DFT results

compound  space group  system  functional  remark  cell volume per atom [Å³/atom]  experiment
magnesium chromium nickel oxide Mg5CrNi2O8  No. 123  -  SevenNet-0 (machine-learned potential)  -  9.6  -
intermetallic TiPt8  No. 139  -0.5% uniaxial strain parallel to [001]  r²SCAN  -  15.2  unstrained TiPt8 (I4/mmm): volume = 14.96 Å³/atom (diffraction)
intermetallic FeCo4Pt  No. 191  -  r²SCAN  -  12.0  -
intermetallic Ti5WMn4  No. 123  4 GPa  MACE-MPA-0 (machine-learned potential)  -  13.5  -
intermetallic AgZn5  No. 123  -  GGA-PBEsol  -  14.5  -
C7H8N4S  No. 4  -  rVV10  doubtful: the cell isn't fully relaxed  10.0  volume = 10.49 Å³/atom (296 K, diffraction)
Y4Po3Te  No. 221  -  mBEEF  -  30.9  -
URuB4  Cmmm  -  GGA-PBEsol  -  9.8  -
CuGe4Se3Te2  No. 107  -  r²SCAN  -  23.2  -
MnFePtCo  Imm2  -2.4% uniaxial strain along [100]  GGA-PBEsol  -  11.8  -
intermetallic FeCo9Ni2  No. 156  -  PET-OMat-S (machine-learned potential)  -  10.9  -
intermetallic PdCoCu4  No. 47  -  SevenNet-l3i5 (machine-learned potential)  -  12.2  -
magnesium platinum boride Mg2Pt4B  No. 65  12 GPa  r²SCAN  -  14.1  -
hafnium gallium oxide Hf4GaO8  No. 216  -  GGA-PBEsol  -  14.8  -
GaIn3BAs5  No. 160  -  GGA-PBEsol  -  24.2  -
intermetallic LuNi2Al5  No. 71  -  MACE-MPA-0 (machine-learned potential)  -  16.1  -
intermetallic MnFe2PdCo2  No. 99  -  r²SCAN  -  12.5  -
Sc4YBN6  No. 10  -  r²SCAN  -  11.4  -
magnesium tin sulfide MgSnS2  No. 47  -  GGA-PBEsol  -  20.8  -
SrAlBi2  P4/mmm  -  PET-OMAD-S (machine-learned potential)  -  28.2  -
intermetallic Fe13Ni  No. 38  (100) in-plane biaxial strain of -0.75%  PET-OMat-S (machine-learned potential)  -  10.2  -
intermetallic CdPd5Zn2  No. 131  -  GGA-PBEsol  -  14.7  -
Tl4CdP4Se  No. 160  +2.4% uniaxial strain parallel to [1-100]  r²SCAN  -  28.2  -
lead zinc telluride PbZn4Te5  No. 166  -  GGA-PBEsol  -  24.5  -
SiCl4  I-43m  at 1.5 GPa  r2SCAN+rVV10  -  27.4  -
WFeNi6  P4/mmm  at 2.5 GPa  EAM (force field)  -  11.2  -
intermetallic AgIn6Bi  No. 123  -  HSE  -  26.1  -
KSeO4  No. 2  +0.75% uniaxial strain parallel to [100]  GGA-PBEsol  -  17.6  -
intermetallic Pd4Cu3Sn2  No. 12  (100) in-plane biaxial strain of +2%  r²SCAN  -  15.3  -
SnNbS2Se2  No. 164  -  r2SCAN+D3(BJ)  -  22.4  -
Cu3In2Bi  Amm2  at 2.5 GPa  PET-MAD-S 1.6 (machine-learned potential)  -  18.7  -
intermetallic Ag2CuIn  No. 156  -  r²SCAN  -  17.5  -